Computed values

- C22H18N4O4 (P-1): r²SCAN+rVV10 volume 8.9 Å3/atom; vs observed: volume = 9.47 Å³/atom (296 K, diffraction)
- Li5Br4Cl (P3m1): r2SCAN meta-GGA average partial charge on lithium by Bader partitioning 0.90 e, average partial charge on bromine by Bader partitioning -0.90 e, average partial charge on chlorine by Bader partitioning -0.91 e
- Al8ScLa7O24 (Pm-3m): r2SCAN meta-GGA E_f -3.55 eV per atom
- AuN5O14 (P21/c): r²SCAN+rVV10 me* 15.00 mₑ